DFT results

When tetragonal PdIr5U2B2 (P4/mmm) is calculated with r2SCAN+rVV10, the cell volume per atom is 15.3 Å³ per atom.
When MnTaO2N (Cc) is calculated with DFT (r2SCAN), the cell volume per atom is 11.5 Å³ per atom.
When Ca2As (Pnma) is calculated with DFT-PBE, the cell volume per atom is 27.2 Å³ per atom.
When orthorhombic ordered Hf0.5Ti0.5NiSi (Pmn21) is calculated with DFT-PBE, the cell volume per atom is 14.0 Å³ per atom.
As measured, Ga3Hf (I4/mmm) has a volume of 17.01 Å³/atom (diffraction). We ran DFT (r2SCAN) on TiAl3-type Ga3Hf and found that its cell volume per atom is 16.8 Å³ per atom.
Experiment gives As2S3 (P21/c) a volume of 23.14 Å³/atom (diffraction). When orpiment (As2S3) is calculated with r2SCAN+rVV10, the cell volume per atom is 23.6 Å³ per atom.
When monoclinic LuSbO4 (P21/c) is calculated with DFT-PBE, the cell volume per atom is 13.1 Å³ per atom.
Experiment gives Zn4RbP3 (P4/mmm) a volume of 20.74 Å³/atom (200 K, diffraction). We ran DFT (r2SCAN) on tetragonal Zn4RbP3 (P4/mmm) and found that its cell volume per atom is 20.6 Å³ per atom.
We ran DFT (r2SCAN) on RbTcF8 (I4mm) and found that its cell volume per atom is 15.1 Å³ per atom.
When K2LiBi (P63/mmc) is calculated with DFT-PBE, the cell volume per atom is 37.1 Å³ per atom.
When orthorhombic Co2Th3Si2 (Immm) is calculated with DFT-PBE, the cell volume per atom is 21.1 Å³ per atom.
When orthorhombic MnBaAs2 (Amm2) is calculated with DFT (r2SCAN), the cell volume per atom is 26.2 Å³ per atom.
We ran DFT-PBE on rhombohedral NbTiC2 (R-3m) and found that its cell volume per atom is 10.7 Å³ per atom.
We ran DFT (r2SCAN) on tetragonal ordered Li4Sn0.5Si0.5 (I41/a) and found that its cell volume per atom is 16.8 Å³ per atom.
We ran HSEsol on monoclinic ordered Au2Te0.3S0.7 (P2) and found that its cell volume per atom is 25.2 Å³ per atom.
Experiment gives KClO4 (Pnma) a volume of 14.80 Å³/atom (120 K, diffraction). When tetragonal KClO4 (I-42m) is calculated with DFT-PBE, the cell volume per atom is 18.4 Å³ per atom.
We ran DFT (r2SCAN) on orthorhombic ReWB2 (Amm2) and found that its cell volume per atom is 10.2 Å³ per atom.
We ran DFT (r2SCAN) on tetragonal Fe8Ba3As8 (P4/mmm) and found that its cell volume per atom is 22.4 Å³ per atom.
We ran r2SCAN+U on tetragonal LiFeO4 (P42/n) and found that its cell volume per atom is 13.5 Å³ per atom.
When monoclinic CrPdCl6 (C2/m) is calculated with r2SCAN+U+rVV10, the cell volume per atom is 22.7 Å³ per atom.
When monoclinic Cr2O5 (C2/c) is calculated with r2SCAN+U, the cell volume per atom is 9.6 Å³ per atom.
We ran DFT (r2SCAN) on Ti2Fe4Zn (P6/mmm) and found that its cell volume per atom is 13.6 Å³ per atom.
When LaSmAsTe (P21/m) is calculated with DFT-PBE, the cell volume per atom is 30.2 Å³ per atom.
When cubic AlTlRb2F6 (Fm-3m) is calculated with DFT (r2SCAN), the cell volume per atom is 17.5 Å³ per atom.